{"formula": "Sc2NBr3", "sg": "Ibam", "case": "at 3 GPa", "xc": "r²SCAN", "volume per atom [Å³ per atom]": 20.4}
{"formula": "Cr4NiMgO8", "sg": "F-43m", "case": "+2.4% biaxial strain in the (111) plane", "xc": "PBEsol", "theoretical band-gap energy [eV]": 0.00}
{"formula": "Pd2SrAs2", "sg": "I4/mmm", "case": "+3% biaxial strain in the (001) plane", "xc": "PBEsol", "volume per atom [Å³ per atom]": 20.1}
{"formula": "GaInCu2O4", "sg": "Pnnm", "xc": "GLLB-SC", "electron effective mass [mₑ]": 0.41}
{"formula": "Pb2TiZr", "sg": "Pmma", "xc": "LAK", "N(E) within ~0.2 eV of E_F [states/eV per atom]": 0.374}
{"formula": "W2CdMgO8", "sg": "P2", "xc": "PBE", "crystallographic density D_x [g/cm³]": 7.161, "average nearest-neighbor distance ⟨d_NN⟩ [Å]": 1.911, "lattice parameter a [Å]": 4.906, "lattice constant b [Å]": 5.892, "cell length c [Å]": 5.073, "β angle of the conventional unit cell [degrees]": 91.15}
{"formula": "VAlO2Se2", "sg": "P-6m2", "case": "on the lattice of GaVO2Se2", "xc": "PBE+D3(BJ)", "remark": "doubtful", "N(E) within ~0.2 eV of E_F [states/eV per atom]": 0.495}
{"formula": "SnZrS2Se2", "sg": "Pm", "xc": "SCAN", "N(E) within ~0.2 eV of E_F [states/eV per atom]": 0.101}
{"formula": "ScAlO3", "sg": "R3c", "experimental value": "ScAlO3 (perovskite, Pnma): shear modulus 140 GPa (isotropic aggregate)", "xc": "SevenNet-l3i5+D3(BJ) (machine-learned potential)", "polycrystalline shear modulus in the Voigt-Reuss-Hill approximation [GPa]": 98.87, "Young's modulus (Voigt–Reuss–Hill average) [GPa]": 253.5, "C11 [GPa]": 372.3, "C12 [GPa]": 174.8, "C13 [GPa]": 112.0, "C33 [GPa]": 254.8}
{"formula": "orthorhombic silicon disulfide", "case": "-2.25% uniaxial strain along [010]", "xc": "LDA", "directionally averaged hole effective mass (harmonic mean) [mₑ]": 1.432}
{"formula": "smithsonite (zinc carbonate)", "experimental value": "volume 9.39 Å³/atom (diffraction)", "xc": "SCAN", "volume per atom [Å³ per atom]": 9.3}
{"formula": "SnAlCr4C2", "sg": "P-6m2", "case": "-1.2% biaxial strain in the (0001) plane", "xc": "PBEsol", "N(E) within ~0.2 eV of E_F [states/eV per atom]": 0.916, "spin polarisation near the Fermi level [%]": -5.38, "highest spin moment of any atom [Bohr magnetons]": 0.428, "strain energy E_s [meV atom⁻¹]": 3.940, "average in-plane stress (σ_xx + σ_yy)/2 (tensile > 0) [GPa]": -4.608}